r2SCAN run on Co2N (dicobalt nitride) (space group Pnnm) (remark: may be too low, without LO-TO splitting) finished: maximum phonon frequency = 588 cm-1
r2SCAN+U run on Bi2FeCrO6 (bismuth iron chromium oxide) (space group R3) finished: maximum phonon frequency = 676 cm-1, highest LO phonon frequency at Γ = 676 cm-1, first moment of the normalized phonon density of states = 309 cm-1, equivalent Debye temperature for the first phonon frequency moment = 592 K, maximum phonon gap = 45 cm-1, E_ZPE = 57.4 meV atom⁻¹
r2SCAN run on Be2SeS (space group I-42d) finished: maximum phonon frequency = 640 cm-1, first moment of the normalized phonon density of states = 364 cm-1, equivalent Debye temperature for the first phonon frequency moment = 699 K, maximum phonon gap = 133 cm-1, E_ZPE = 67.7 meV atom⁻¹, specific heat capacity at constant volume cV (T = 298 K) = 0.586 J g⁻¹ K⁻¹
r2SCAN+rVV10 run on Sn2TeSe3 (space group Pm) (remark: may be too low, without LO-TO splitting) finished: maximum phonon frequency = 241 cm-1
r2SCAN run on Ba3BiO6 (space group P21/c) (remark: has imaginary modes; may be too low, without LO-TO splitting) finished: maximum phonon frequency = 571 cm-1
r2SCAN+rVV10 run on BiB4O6(OH)3 (space group P-1) finished: maximum phonon frequency = 3493 cm-1, highest LO phonon frequency at Γ = 3493 cm-1, first moment of the normalized phonon density of states = 798 cm-1, equivalent Debye temperature for the first phonon frequency moment = 1531 K, maximum phonon gap = 1594 cm-1, E_ZPE = 148.5 meV atom⁻¹
r2SCAN run on Cd2Ru(CN)6 (cadmium hexacyanoruthenate(II)) (space group P-31m) finished: maximum phonon frequency = 2167 cm-1, first moment of the normalized phonon density of states = 541 cm-1, equivalent Debye temperature for the first phonon frequency moment = 1039 K, maximum phonon gap = 1446 cm-1, E_ZPE = 100.7 meV atom⁻¹, specific heat capacity at constant volume cV (T = 298 K) = 0.546 J g⁻¹ K⁻¹
r2SCAN run on Cu3(OH)2F4 (space group P21/c) finished: maximum phonon frequency = 3413 cm-1, highest LO phonon frequency at Γ = 3413 cm-1, first moment of the normalized phonon density of states = 552 cm-1, equivalent Debye temperature for the first phonon frequency moment = 1060 K, maximum phonon gap = 2269 cm-1, E_ZPE = 102.7 meV atom⁻¹
r2SCAN run on FeIr2 (space group Cmcm) finished: maximum phonon frequency = 245 cm-1, first moment of the normalized phonon density of states = 156 cm-1, equivalent Debye temperature for the first phonon frequency moment = 300 K, maximum phonon gap = 0 cm-1, E_ZPE = 29.1 meV atom⁻¹, specific heat capacity at constant volume cV (T = 298 K) = 0.161 J g⁻¹ K⁻¹
r2SCAN+U run on Mn2GeO4 (manganese orthogermanate) (space group Pbam) finished: maximum phonon frequency = 678 cm-1, first moment of the normalized phonon density of states = 351 cm-1, equivalent Debye temperature for the first phonon frequency moment = 673 K, maximum phonon gap = 0 cm-1, E_ZPE = 65.2 meV atom⁻¹, specific heat capacity at constant volume cV (T = 298 K) = 0.549 J g⁻¹ K⁻¹
r2SCAN+U run on MnSc2TeO8 (space group Cmmm) finished: maximum phonon frequency = 836 cm-1, highest LO phonon frequency at Γ = 826 cm-1, first moment of the normalized phonon density of states = 401 cm-1, equivalent Debye temperature for the first phonon frequency moment = 769 K, maximum phonon gap = 0 cm-1, E_ZPE = 74.5 meV atom⁻¹
r2SCAN+U+rVV10 run on MnCr2O8 (space group P-3) finished: maximum phonon frequency = 1098 cm-1, highest LO phonon frequency at Γ = 1093 cm-1, first moment of the normalized phonon density of states = 437 cm-1, equivalent Debye temperature for the first phonon frequency moment = 839 K, maximum phonon gap = 231 cm-1, E_ZPE = 81.3 meV atom⁻¹
r2SCAN+rVV10 run on K3Ba2US6 (space group C2/m) finished: maximum phonon frequency = 309 cm-1, first moment of the normalized phonon density of states = 154 cm-1, equivalent Debye temperature for the first phonon frequency moment = 295 K, maximum phonon gap = 8 cm-1, E_ZPE = 28.6 meV atom⁻¹, specific heat capacity at constant volume cV (T = 298 K) = 0.345 J g⁻¹ K⁻¹
r2SCAN run on Y2PdO4 (space group Pbca) finished: maximum phonon frequency = 628 cm-1, highest LO phonon frequency at Γ = 628 cm-1, first moment of the normalized phonon density of states = 322 cm-1, equivalent Debye temperature for the first phonon frequency moment = 619 K, maximum phonon gap = 0 cm-1, E_ZPE = 60.0 meV atom⁻¹
r2SCAN run on Pd3Ag2S (space group P4132) finished: maximum phonon frequency = 399 cm-1, first moment of the normalized phonon density of states = 139 cm-1, equivalent Debye temperature for the first phonon frequency moment = 267 K, maximum phonon gap = 142 cm-1, E_ZPE = 25.9 meV atom⁻¹, specific heat capacity at constant volume cV (T = 298 K) = 0.250 J g⁻¹ K⁻¹; vs measured: Debye temperature = 230 K (single crystal, calorimetric, T^3 term of low-temperature heat capacity in 1 T)
r2SCAN+rVV10 run on InSe3 (space group P1) finished: maximum phonon frequency = 251 cm-1, first moment of the normalized phonon density of states = 131 cm-1, equivalent Debye temperature for the first phonon frequency moment = 251 K, maximum phonon gap = 32 cm-1, E_ZPE = 24.3 meV atom⁻¹, specific heat capacity at constant volume cV (T = 298 K) = 0.272 J g⁻¹ K⁻¹